Calculated properties

crystal & symmetry & case & functional & remark & computed band-gap energy [eV] & experimental value \\
\hline
BaHTeI & P6₃mc & - & PBEsol & - & 1.97 & - \\
SmCo₃B & Pm3̄m & in the unit cell of SmRh₃B & PBEsol+DMFT & 4f levels left out & 0.00 & - \\
Au₉CuAg₂ & Cmmm & P = 4 GPa & HISS & - & 0.00 & - \\
Ga₄AlAs₅ & I4̄ & +1% (001) biaxial strain & SCAN & - & 0.97 & Al0.2Ga0.8As (alloy, F-43m): band gap 1.76 eV (film, low temperature, -400 mV bias, photocurrent onset) \\
BaMn₂Ge₂ & I4/mmm & ferromagnetic (110) sheets with alternating magnetization & vdW-DF2 & - & 0.00 & - \\
defect chalcopyrite manganese selenogallate & - & 90° spin spiral & HSE06 & - & 2.54 & MnGa2Se4 (defective chalcopyrite, I-4): band gap 2.67 eV (single crystal, 0 K, temperature-dependent optical absorption) \\
Zr₃TiO₈ & P4̄3m & -1.2% (001) biaxial strain & HSE06 & - & 5.21 & - \\
Fr₄AgBr₃ & Cmmm & - & SCAN0 & - & 3.23 & - \\